First-principles data

Bi2SrO6 in No. 162, on the lattice of SrSb2O6 | GGA-PBE | wavenumber of the lowest-lying optical phonon at the Brillouin zone centre (negative if imaginary) 58.41 cm-1
AlSc3N4 in No. 139 | GGA-PBEsol | bulk modulus K 219 GPa
c-BN, at 2 GPa | GGA-PBEsol | G_H 391.8 GPa | Hill Young's modulus E_H 882.1 GPa | c11 801.5 GPa | c12 188.6 GPa | c44 461.8 GPa; vs measured: BN (F-43m) at ambient pressure: C12 = 190 GPa; BN (cubic (c-BN), F-43m) at ambient pressure: C11 = 820 GPa; BN (cubic, F-43m) at ambient pressure: Young's modulus = 850 GPa (polycrystal, bulk, 100 nm indent depth, nanoindentation), C44 = 480 GPa; BN (zincblende, F-43m) at ambient pressure: shear modulus = 399 GPa (single crystal, Brillouin scattering)
zinc blende BP in No. 216, -1.5% uniaxial strain along [110] | PET-MAD-S 1.6 (machine-learned potential) | mean phonon thermal conductivity κ_ph at a temperature of 300 K 492.7 W/m-K | orientation-averaged phonon thermal conductivity at 300 K for isotopically pure material 544.7 W/m-K; vs measured: unstrained BP (F-43m): thermal conductivity = 540 W/(m K)